Computed values

At the HSE06@PBE level, SnZnO2 in P21/m (at 5 GPa) shows a computed bandgap of 1.19 eV. According to PBEsol, YLaAl4 in F-43m has a K0 of 76 GPa. According to r2SCAN, tetragonal dinickel boride in I4/mcm has a lattice parameter a of 4.929 Å, a lattice parameter c of 4.214 Å, a mass per unit volume of 8.318 g cm⁻³, a mean NN distance of 2.111 Å, a shortest B–neighbor distance in the first coordination shell of 2.107 Å and a largest B–ligand distance in the first coordination shell of 2.113 Å. As measured, it has a = 4.99, c = 4.245 Å (CuAl2 type (C16), X-ray diffraction) and a density of 7.9 g/cm³ (CuAl2 type). According to PBEsol, monoclinic Ca2LaYCu2Se6 in Pm has a CBM effective mass of 0.48 mₑ. At the r2SCAN level, monoclinic TiWNi2Si2 in P2_1/m (under 2.5 GPa pressure) shows a lattice parameter a of 6.064 Å, a unit-cell parameter b of 3.609 Å, a lattice parameter c of 6.905 Å, a mass per unit volume of 8.909 g cm⁻³, a mean NN distance of 2.359 Å and a shortest W–neighbor distance in the first coordination shell of 2.550 Å. At the PBEsol level, tetragonal Mo6SnGa in P4/mmm shows a formation energy from the elements of 0.16 eV atom⁻¹. According to HSE06, In3ScO6 in R-3 has a computed bandgap of 3.42 eV. According to PBEsol+D3, CO2-III in Cmce (+1.5% biaxial strain in the (010) plane) (remark: doubtful: the cell isn't fully relaxed) has an atomic volume of 13.4 Å³/atom. Experimentally, unstrained CO2 (Pa-3) has a volume of 14.82 Å³/atom (150 K, diffraction).